crystal & symmetry & case & functional & result & observed \\
\hline
cesium silver bismuth chloride double perovskite & Fm-3m, no. 225 & - & r²SCAN & lattice parameter along the a axis 10.81 Å; mass per unit volume 4.184 g/cm^3; average nearest-neighbor distance 2.922 Å & a = 10.777 Å (double perovskite) \\
hexagonal GaBNAs & P-6m2, no. 187 & -1% equibiaxial strain in (0001) & PBE+D3(BJ) & lattice parameter along the a axis 3.261 Å; c 6.685 Å; mass per unit volume 4.572 g/cm^3; average nearest-neighbor distance 1.882 Å; smallest first-neighbour distance of nitrogen 1.882 Å; distance from N to its farthest first-shell neighbor 1.882 Å & - \\
rhombohedral aluminum hydride & R-3c, no. 167 & - & PBEsol & lattice parameter along the a axis 4.338 Å; c 11.77 Å; mass per unit volume 1.559 g/cm^3; average nearest-neighbor distance 1.724 Å & a = 4.449, c = 11.804 Å (α), density = 1.477 g/cm³ (α) \\
cubic indium monotelluride & Fm-3m, no. 225 & - & PBEsol & lattice parameter along the a axis 6.160 Å; mass per unit volume 6.890 g/cm^3; average nearest-neighbor distance 3.080 Å; smallest first-neighbour distance of indium 3.080 Å; distance from In to its farthest first-shell neighbor 3.080 Å & a = 6.154 Å; InTe (I4/mcm): density = 6.29 g/cm³ (298 K) \\